[OFR2] Ni8Zr5Ti3 (I4/mmm): calculated VBM–CBM gap = 0.00 eV
[HSE06 hybrid DFT] ordered Hg0.5Zn0.5Se (Cm, monoclinic), ordered, space group Cm, 54% unlike pairs: calculated VBM–CBM gap = 0.91 eV
[DFT (PBEsol)] SnBa6O8 (Fm-3m, cubic): calculated VBM–CBM gap = 1.56 eV
[DFT (PBEsol)] kyanite (Al2SiO5) (P-1), -1.2% biaxial strain in the (100) plane: calculated VBM–CBM gap = 5.68 eV [observed: unstrained Al2SiO5 (kyanite, P-1): band gap = 9.4 eV (300 K, normal-incidence specular reflectance)]
[HSE06+D3] C22Br14 (C2/m, monoclinic): calculated VBM–CBM gap = 2.69 eV
[PBEsol+D3(BJ)] TeAsI (P2_1/m, monoclinic): calculated VBM–CBM gap = 0.88 eV
[GW (G0W0@r²SCAN)] C8H7BrO2Ru (P-1, triclinic): calculated VBM–CBM gap = 4.89 eV
[HISS] AuPdPt2Mg4 (R-3m, rhombohedral): calculated VBM–CBM gap = 0.00 eV
[rev-vdW-DF2] Pt2TiS3Se3 (R3, rhombohedral), lattice fixed to that of TiSn2S3Se3: calculated VBM–CBM gap = 0.79 eV
[AM05] BaSnCuSe3 (P21/m), +2% biaxial strain in the (010) plane: calculated VBM–CBM gap = 0.00 eV
[r²SCANh] Zr2Hf3SSe9 (P3m1, trigonal): calculated VBM–CBM gap = 1.15 eV
[HSE06 hybrid DFT] SiO2 (P2_1/c, monoclinic): calculated VBM–CBM gap = 7.47 eV [observed: SiO2 (phase not stated): band gap = 9.0 eV (300 K)]
[HSE06 hybrid DFT] RhFeBaO6 (P312, trigonal), pressure: 1.5 GPa (remark: doubtful): calculated VBM–CBM gap = 1.64 eV
[MS0] VNbI6 (P-31m, trigonal): calculated VBM–CBM gap = 0.23 eV
[HSE06 hybrid DFT] GaIn5P4Sb2 (Cm, monoclinic), (001) biaxial strain, ε = +1.6%: calculated VBM–CBM gap = 0.44 eV
[HISS] Ca3ZnO (Pm-3m), -1% biaxial strain in the (110) plane: calculated VBM–CBM gap = 0.00 eV
[HSE06 hybrid DFT] Zn4Ru2La3 (C2/m, monoclinic): calculated VBM–CBM gap = 0.00 eV
[DFT-LDA] AuPd2Ta (I4/mmm, tetragonal): calculated VBM–CBM gap = 0.00 eV
[HSEsol] Ca3GeO5 (P-43m, cubic): calculated VBM–CBM gap = 3.93 eV
[DFT (PBEsol)] cubic NbC, strained +2.25% in shear between [110] and [001]: calculated VBM–CBM gap = 0.00 eV [observed: unstrained NbC (Fm-3m): band gap = 0 eV (a metal, no gap)]
[HSE06 hybrid DFT] Cu2SO3 (P2_1/c, monoclinic): calculated VBM–CBM gap = 3.38 eV
[HSE06 hybrid DFT] Ga2S2ClI (Pmm2, orthorhombic), lattice fixed to that of Cr2S2ClI: calculated VBM–CBM gap = 1.61 eV
[GW (G0W0@r²SCAN)] H2Mg2O3 (P-3m1, trigonal): calculated VBM–CBM gap = 6.94 eV
[rVV10] C10H6F6N2O2 (P-1, triclinic): calculated VBM–CBM gap = 2.95 eV